Simulation summary

formula & symmetry & case & functional & remark & result & experiment \\
\hline
rhombohedral Mg2AsH & R-3m & at the lattice parameters of Mg2PH & r²SCAN & - & calculated smallest direct gap 3.045 eV & - \\
rhombohedral LaHCl2 & R3m & - & SCAN & - & calculated smallest direct gap 4.970 eV & - \\
tetragonal ZnCu2Cl4 & I-42m & at 16 GPa & HSE12s & - & calculated smallest direct gap 3.827 eV & - \\
monoclinic AlInGa2N2As2 & Pm & +4.5% (001) biaxial strain, out-of-plane dimension fixed & r²SCAN & doubtful: the gap is so narrow that the bands may be crossed or inverted & calculated smallest direct gap 0.052 eV & - \\
RuIn3 & P42/mnm & +2.4% biaxial strain in the (110) plane & r²SCAN+D3(BJ) & - & calculated smallest direct gap 0.526 eV & - \\
orthorhombic YAgTe2 & Pmm2 & - & PBE0 & - & calculated smallest direct gap 1.901 eV & - \\
rhombohedral CsRb2Na3Sb2 & R-3m & - & HSE & - & calculated smallest direct gap 0.910 eV & - \\
monoclinic AgTaO3 & C2/m & under biaxial strain of -0.8% in the (010) plane & HSE & - & calculated smallest direct gap 3.323 eV & - \\
rhombohedral Pb4HgSe2Te3 & R3m & - & HSE & - & calculated smallest direct gap 1.169 eV & - \\
orthorhombic SiGe3 & Cmcm & - & HSE & - & calculated smallest direct gap 0.934 eV & - \\
Mg3Cd3Se5Te & P3m1 & -0.8% uniaxial strain along [0001] & DD-RSH-CAM & - & calculated smallest direct gap 1.928 eV & - \\
tetragonal MgPb2S2Se & I4/mmm & - & r²SCAN50 & - & calculated smallest direct gap 3.615 eV & - \\
trigonal Zr2Sn2PtS10 & P-3m1 & at 0.5 GPa & TASK & - & calculated smallest direct gap 1.734 eV & - \\
orthorhombic SrCaSb2O4Cl2 & Amm2 & - & GW (G0W0 from r²SCAN) & - & calculated smallest direct gap 5.008 eV & - \\
CuAu-ordered GaAlN2 & P-4m2 & at 16 GPa & GW (G0W0 from PBE) & - & calculated smallest direct gap 4.916 eV & - \\
monoclinic BaPb2V6O18 & C2 & shear strain of +4.5% between the [001] and [010] directions & HISS & - & calculated smallest direct gap 4.754 eV; energy relative to the unstrained cell 1.930 meV/atom; shear stress 0.921 GPa & - \\
K5LiO2Po & P4/mmm & - & HSE & - & calculated smallest direct gap 1.996 eV & - \\
monoclinic Cu2InScO4 & P2/m & at the lattice parameters of Cu2InAlO4 & DD-r²SCANH & - & calculated smallest direct gap 3.531 eV & - \\
rhombohedral KBa2O6At & R-3 & - & HSE & - & calculated smallest direct gap 3.625 eV; hole mass (harmonic mean over directions) 2.073 m_e; elastic constant C11 93.77 GPa; elastic constant C12 44.69 GPa; elastic constant C13 33.18 GPa; elastic constant C33 97.93 GPa & - \\
monoclinic ScNbO4 & C2/m & +2.4% (001) biaxial strain, out-of-plane dimension fixed & GW (G0W0 from PBEsol) & - & calculated smallest direct gap 5.535 eV & ScNbO4 (P2/c): optical gap 4.8 eV (from a fit with excitons, not a Tauc plot, at room temperature, by diffuse reflectance, on a powder) \\
rocksalt PbSe & - & - & HLE17 & - & calculated smallest direct gap 1.170 eV & smallest direct gap 0.29 eV (rocksalt, 300 K, direct) \\
trigonal InAlP2 & P3m1 & +3% (0001) biaxial strain, out-of-plane dimension fixed & HSE & - & calculated smallest direct gap 2.109 eV & In0.5Al0.5P (zincblende random alloy, F-43m): smallest direct gap 2.6 eV (film, low-temperature optical absorption) \\
Al3NAs2 & I-4m2 & +0.75% uniaxial strain along [110] & HSE & - & calculated smallest direct gap 1.018 eV & - \\
monoclinic K2LaYO4 & P2/m & shear strain of +1.12% between the [010] and [001] directions & HSE & - & calculated smallest direct gap 5.081 eV & - \\
Ga2SnSiSe2 & R3m & - & LC-ωPBE & - & calculated smallest direct gap 4.165 eV & - \\
MgHfN2 & R-3m & -1% uniaxial strain along [0001] & DD-PBE0 & - & calculated smallest direct gap 3.274 eV & - \\
chalcopyrite ZnSiP2 & I-42d & at 2.5 GPa & HSE & - & calculated smallest direct gap 1.965 eV & ZnSiP2 (I-42d) at ambient pressure: smallest direct gap 3.03 eV (80 K, thermoreflection) \\
rhombohedral Na2LaTlI6 & R3 & at 3 GPa & r²SCAN & - & calculated smallest direct gap 3.082 eV & - \\
antifluorite Mg2C & - & under biaxial strain of +1.5% in the (110) plane & B3LYP & - & calculated smallest direct gap 2.645 eV & - \\
hexagonal BN & - & under biaxial strain of +2.4% in the (0001) plane & HSE & - & calculated smallest direct gap 5.786 eV & BN (hexagonal layered, P63/mmc): smallest direct gap 6.36 eV (film, 300 K, photocurrent excitation spectroscopy) \\
hexagonal LiO & P63/mmc & +1.5% shear strain between [0001] and [11-20] & HSE & - & calculated smallest direct gap 4.334 eV & unstrained LiO (P63/mmc): optical gap 3.0 eV (powder, 295 K, UV/Vis diffuse reflectance) \\
Na3LiH4S4 & P1 & on the lattice of Na3LiH4Se4 & DD-PBE0 & - & calculated smallest direct gap 6.046 eV & - \\